DFT results

r²SCAN gives Cs₆OBr₃Cl (R3̄c, no. 167) a volume per atom of 42.6 Å3/atom. PET-OMAD-S (machine-learned potential) predicts that ZrO2 (P42/nmc) has a volume per atom of 11.1 Å3/atom. As measured, it has a volume of 11.13 Å³/atom (diffraction). rigid-ion Morse (force field) predicts that BaSrZrTiO6 (I-4) (remark: doubtful) has a volume per atom of 13.4 Å3/atom. GGA-PBE gives Al₆P₂NAs₃ (P31m, no. 157) a volume per atom of 19.9 Å3/atom. GGA-PBEsol predicts that WTiO₄ (Imm2, no. 44) has a volume per atom of 16.0 Å3/atom. PET-OMat-S (machine-learned potential) predicts that rutile-type ruthenium oxide has a volume per atom of 10.6 Å3/atom. Experimentally, RuO2 (P42/mnm) has a volume of 10.45 Å³/atom (diffraction). CHGNet 0.3.0 (machine-learned potential) gives gold (Au) (Fm3̄m, no. 225) a volume per atom of 18.1 Å3/atom. Experimentally, it has a volume of 16.88 Å³/atom (293 K, diffraction). MACE-MPA-0 (machine-learned potential) gives trigonal tellurium (remark: doubtful) a volume per atom of 32.6 Å3/atom. Experimentally, it has a volume of 33.77 Å³/atom (diffraction). GGA-PBEsol predicts that ordered In₀.₅Ga₀.₅P (Pmn2₁, no. 31) has a volume per atom of 22.6 Å3/atom. MACE-MPA-0 (machine-learned potential) gives Zr2Si3Ge (Pm) a volume per atom of 17.0 Å3/atom. GGA-PBE gives magnesium metagermanate (MgGeO₃) (R32, no. 155) a volume per atom of 10.0 Å3/atom. In experiments on MgGeO3 (C2/c), the volume is 10.88 Å³/atom (293 K, diffraction). PET-OMAD-S (machine-learned potential) gives InGa₃P₂As₂ (Pm, no. 6) a volume per atom of 22.7 Å3/atom.